Simulation summary

Formula & Symmetry & System & experiment & Functional & Remark & Result \\
\hline
ZrSi2C3 & Pmm2 & - & - & HSE & - & calculated direct band gap 1.612 eV \\
TiPt2S3Se3 & P3m1 & on the lattice of HfPt2S3Se3 & - & HISS & - & calculated direct band gap 1.202 eV \\
In₂Al₅P₄As₃ & R3m, rhombohedral & - & - & GAM & - & cell volume per atom 23.5 Å³ per atom \\
TaWCN & Pm & - & - & DFT-LDA & - & average DOS within approximately ±0.2 eV of the Fermi level 0.082 states/eV per atom \\
BeMg₃Te₄ & Cm, monoclinic & ε_[010] = -1.5%, uniaxial & - & r²SCAN & - & a 14.74 Å; b-axis length 4.324 Å; cell length c 7.764 Å; calculated density 4.025 g/cm3; average nearest-neighbour interatomic distance 2.623 Å; minimum distance from Mg to its nearest neighbors 2.743 Å \\
MoAgNi₂ & I-4m2, tetragonal & - & - & r2SCAN+rVV10 & - & cell volume per atom 13.1 Å³ per atom \\
ordered Mg₀.₇₅Cd₀.₂₅Se & P-4m2, tetragonal & - & - & r²SCAN & - & cell volume per atom 26.9 Å³ per atom \\
CaCu₂Sn₂ & C2/m, monoclinic & ε_[001] = -0.5%, uniaxial & - & r²SCAN & - & cell volume per atom 21.1 Å³ per atom \\
Sm₆IrO₁₂ & R-3, rhombohedral & - & - & r2SCAN0 & - & magnetization M 1.63 μB/atom \\
SrEuCu2As2 & P-3m1 & - & - & HSE & - & magnetization M 1.17 μB/atom \\
ordered AlSb₀.₆₂₅As₀.₃₇₅ & R3, rhombohedral & - & - & AM05 & - & excess enthalpy over a mechanical mixture of Pa-3 AlAs and Pa-3 AlSb 23.89 meV atom⁻¹ \\
CaRh₃Ga₂ & P6/mmm, hexagonal & - & - & HISS+SOC & doubtful & average DOS within approximately ±0.2 eV of the Fermi level 0.311 states/eV per atom \\
Be₅Pt & F-43m, cubic & shear strain of +1.12% between the [001] and [110] directions & - & SevenNet-l3i5 (machine-learned potential) & - & energy relative to the unstrained structure 0.305 meV atom⁻¹; shear stress 0.984 GPa \\
MgZr₂Sn & P4/mmm, tetragonal & - & - & DFT-LDA & - & formation energy -0.37 eV per atom \\
CdI2-type PtO₂ & - & - & PtO2 (P-3m1): band gap = 1.3 eV (film, optical) & TASK & - & calculated bandgap energy 1.87 eV \\
LaInGaSn & Pmmm, orthorhombic & - & - & GGA-PBEsol & - & longitudinal acoustic velocity (polycrystalline average) 3.829 km s⁻¹; polycrystalline transverse sound velocity 2.154 km s⁻¹; Debye temperature from elastic constants 245.4 K \\